We ran r2SCAN on the (013) face of YVFe₁₁ (#44) and found that its surface energy is 2.29 J/m2.
We ran r2SCAN on L12 TaCo₃ and found that its volume is 11.8 Å³/atom. In experiments on TaCo3 (Pm-3m), the volume is 12.36 Å³/atom (diffraction).